Calculated properties

crystal	symmetry	case	theory	remark	result	measured
BaFeO3	Pm-3m	+2.25% shear strain between [001] and [110]	DFT (LDA)	-	net moment 0.69 μB/atom	unstrained BaFeO3 (cubic perovskite, Pm-3m): saturation moment per atom 0.7 μB (powder, in a saturating field, magnetisation)
ZrCdCSe	P3m1	-2% strain applied along the [0001] axis	DFT-PBE	-	calculated smallest direct gap 1.072 eV	-
BiZn	Pbca	(001)-plane biaxial strain: +0.8%	DFT-PBEsol	-	calculated band gap 0.00 eV	-
Cu2AuTi	P4/mmm	(001)-plane biaxial strain: -2%	DFT-PBEsol	-	strain normal to the (001) plane 3.057 %	-
CdPbTe2	I4/mcm	pressurized to 3 GPa	SevenNet-0 (machine-learned potential)	-	volume 29.1 Å³/atom	-
ReMoO6	P4mm	-	DFT-PBEsol	-	volume 13.5 Å³/atom	-
HfSi3O8	C2/m	-	hybrid DFT (HSE06)	-	calculated band gap 5.36 eV	-
Sn2Ag2Ni3Au	Pmm2	-	SevenNet-l3i5 (machine-learned potential)	-	bulk modulus 127 GPa	-
SnGe3Br8	P-6m2	-4.5% biaxial strain in the (0001) plane	optB88-vdW	-	calculated band gap 1.09 eV	-
Ge4N4OS	Cm	-1% biaxial strain in the (001) plane	HSE06@PBE	-	calculated smallest direct gap 4.309 eV	-
SnHfO4	Cmmm	(001)-plane biaxial strain: -0.5%	PET-OMat-S (machine-learned potential)	-	energy relative to the unstrained cell 0.652 meV/atom; mean in-plane stress, positive in tension -1.636 GPa	-
AlB2P3	P3m1	-	DFT (LDA)	-	density of states within about 0.4 eV of the Fermi level 0.301 states/eV per atom	-
NbSiC2	P63mc	-	DFT-PBEsol	-	density 4.963 g/cm³; mean distance to the nearest neighbour 1.953 Å; lattice constant a 3.182 Å; lattice constant c 11.06 Å; mean distance from the Nb site to its 4 nearest neighbours 2.071 Å	-
Ti2NbVO8	Pmmm	-	DFT-PBE	-	volume 10.9 Å³/atom	-
SnIn2CuAu4	Pmm2	pressurized to 16 GPa	DFT-PBEsol	-	volume 17.0 Å³/atom	-
gadolinium oxysulfide	P-3m1	lattice parameters set to Lu2O2S values	DFT-PBE	-	net moment 2.80 μB/atom	-
hcp iron	P63/mmc	+2.25% biaxial (10-10) strain at constant perpendicular cell length	DFT-PBEsol	doubtful	density of states within about 0.2 eV of the Fermi level 1.348 states/eV per atom; mean Fermi velocity 3.425 10⁵ m/s	-
Zn3Al5	P2/m	-	DFT-PBEsol	doubtful	density of states within about 0.2 eV of the Fermi level 0.310 states/eV per atom	-
tantalum(V) nitride	Cmcm	-	DFT-PBEsol	-	mean electron mass 0.38 m_e	-
ordered In0.25Sc0.5Al0.25N	P-4m2	-	DFT-PBEsol	without LO-TO splitting	top optical phonon 670 cm-1	-
La2ZnO4	I4/mmm	-	DFT (r2SCAN)	-	calculated band gap 0.80 eV	-
Sr3ZrTiRuO9	P3m1	-2.4% uniaxial strain along [0001], other dimensions held	DFT-PBEsol	-	largest spin moment on one atom 1.015 μB; energy relative to the unstrained cell 6.620 meV/atom; uniaxial stress, positive in tension -7.213 GPa	-
NbTaCN	P-6m2	(0001)-plane biaxial strain: +1%	DFT-PBE	-	density of states within about 0.2 eV of the Fermi level 0.496 states/eV per atom	-
Al3Co3Si4	Im-3m	-	DFT-PBE	-	volume 13.3 Å³/atom	-